DFT results

1. UReB4 (Cmmm), (010) surface, 4.6 Å film: GGA-PBEsol surface energy per unit area 3.08 J/m²
2. LaY3Lu4O12 (Pm): GGA-PBEsol theoretical density 7.944 g/cc, average nearest-neighbor distance 2.195 Å, a-axis length 5.609 Å, lattice constant b 8.235 Å, lattice parameter c 5.872 Å, conventional unit cell angle β 90.00 degrees
3. Cd$_{2}$Pr (P6/mmm, hexagonal): DFT-LDA net magnetic moment μ 0.97 μB/atom
4. SrNaAs (F-43m, cubic), (1 1 0) surface, 12.6 Å thin film: r²SCAN surface energy per unit area 0.59 J/m²
5. SrMg2Rh (R3m): GGA-PBEsol wavenumber of the lowest-lying optical phonon at the Brillouin zone centre (negative if imaginary) 83.17 cm-1
6. polonium(IV) iodide (P-1, triclinic), Se$_{\mathrm{I}}$ defect (2-fold site), 1 of 24 replaced: r2SCAN+D4 (remark: doubtful: it includes the strain energy of another functional's geometry) energy of substitution 1.60 eV
7. AgAu$_{9}$Mg$_{2}$ (P4/mmm, tetragonal): HSE average DOS within approximately ±0.4 eV of the Fermi level 0.233 states/eV per atom
8. MnN (I4/m), (110) surface, 15.8 Å film: HSE calculated bandgap 0.00 eV
9. Ga$_{6}$InAs$_{7}$ (Cm, monoclinic), Bi$_{\mathrm{As}}$ defect (site 5 of 7), 1 of 21 replaced: r²SCAN energy of substitution 1.21 eV
10. PtIr$_{5}$Sc$_{6}$ (Cmmm, orthorhombic): PET-OMAD-S (machine-learned potential) (remark: without LO-TO splitting) highest-frequency Γ mode without LO–TO splitting 330 cm-1
11. Ga$_{2}$Cu$_{4}$Au$_{5}$ (C2/m, monoclinic), (0 0 1) surface, 9.6 Å thin film: r²SCAN surface energy per unit area 0.84 J/m²
12. ZrTaC2 (P3m1): MS-PBEl average DOS within approximately ±0.4 eV of the Fermi level 0.256 states/eV per atom
13. TeAsCl, V$_{\mathrm{Te}}$ (q = 0) defect in a sheet, supercell size: 36 atoms: HSE calculated max. energy gap near E$_{F}$ 1.778 eV, calculated occupied-unoccupied gap 1.778 eV
14. Ga$_{2}$Cu$_{2}$LaMg (P-3m1, trigonal): MACE-MPA-0 (machine-learned potential) (remark: without LO-TO splitting) highest-frequency Γ mode without LO–TO splitting 231 cm-1
15. Fe5Al8 (I-43m), Ga substituting for Al (12-fold site), 1 in 16: OFR2 average DOS within approximately ±0.4 eV of the Fermi level 0.436 states/eV per atom, spin polarization near the Fermi level -42.75 %, total magnetic moment per cell 15.86 μ_B, highest spin magnetic moment among all atomic sites 2.003 μ_B
16. Al$_{8}$GaIn$_{3}$Y$_{4}$ (I4/mmm, tetragonal): DFT-LDA average DOS within approximately ±0.4 eV of the Fermi level 0.368 states/eV per atom
17. GaTi$_{2}$C (R3m, rhombohedral): HSE (remark: doubtful: it includes the strain energy of another functional's geometry) formation energy from the elements -0.87 eV per atom
18. In$_{5}$Rh$_{2}$ (C2/m, monoclinic), (0 0 1) surface, 14.3 Å thin film: GGA-PBEsol workfunction 4.00 eV
19. CuIr$_{3}$La$_{4}$ (Pmm2, orthorhombic): r²SCAN average DOS within approximately ±0.4 eV of the Fermi level 0.538 states/eV per atom
20. Cu$_{4}$NiPd, film, in (110) orientation,, film thickness ~9 Å: HSE calculated bandgap 0.00 eV
21. Zr$_{3}$Hf$_{3}$CN$_{5}$ (Pmm2, orthorhombic), V$_{\mathrm{N}}$ (q = 0) defect (site 5 of 5), supercell size: 24 atoms: TM average DOS within approximately ±0.4 eV of the Fermi level 0.289 states/eV per atom
22. CaPt3B (P4mm): HSE (remark: doubtful) average DOS within approximately ±0.4 eV of the Fermi level 0.300 states/eV per atom
23. AlSiP$_{3}$ (Pnma, orthorhombic), (0 0 1) surface, 12.1 Å thin film: HSE12s IP 5.51 eV
24. AuNiPd$_{2}$ (P4/mmm, tetragonal), (1 1 0) surface, 5.9 Å thin film: HSE12 (remark: doubtful: it includes the strain energy of another functional's geometry) surface energy per unit area 1.13 J/m²
25. LaO$_{2}$ (P-1, triclinic), Cl$_{\mathrm{O}}$ defect (site 3 of 3), 1 of 18 replaced: r2SCAN+rVV10 average DOS within approximately ±0.4 eV of the Fermi level 0.646 states/eV per atom
26. AgHg2AlTe4 (I-42m): DFT-LDA formation energy from the elements -0.23 eV per atom
27. Al$_{4}$Ag$_{3}$CuO$_{8}$ (R-3m, rhombohedral): HSE theoretical density 6.009 g/cc, average nearest-neighbor distance 1.938 Å, a-axis length 5.758 Å, lattice parameter c 17.99 Å, mean Cu–neighbor distance (2 nearest neighbors) 1.938 Å, mean Ag–neighbor distance (2 nearest neighbors) 2.076 Å
28. AlTl$_{2}$NaF$_{6}$ (Fm-3m, cubic), Tl$_{\mathrm{Al}}$ (q = 0) defect, supercell size: 40 atoms: HSE mean radial displacement of the defect's first coordination shell (positive outward) 0.294 Å, greatest distance moved by any host atom 0.294 Å
29. Hf$_{4}$C$_{3}$S (R-3m, rhombohedral), O$_{\mathrm{i}}$ (q = 0) defect, supercell size: 32 atoms, reference: pure elements: optPBE-vdW (remark: doubtful: it includes the strain energy of another functional's geometry) energy of formation -0.76 eV
30. Pd$_{3}$Zr (I4/mmm, tetragonal), Pd$_{\mathrm{Zr}}$ (q = 0) defect, supercell size: 32 atoms, chemical potential limit: Zr-rich: HSE (remark: doubtful: it includes the strain energy of another functional's geometry) energy of formation 4.07 eV
31. NaCl-type thorium nitride, (0 0 1) surface, 15.4 Å thin film: HSE workfunction 2.19 eV [measured: ThN (Fm-3m): work function 3.1 eV]
32. hcp titanium: HISS calculated bandgap 0.00 eV [measured: band gap 0 eV (a metal, no gap)]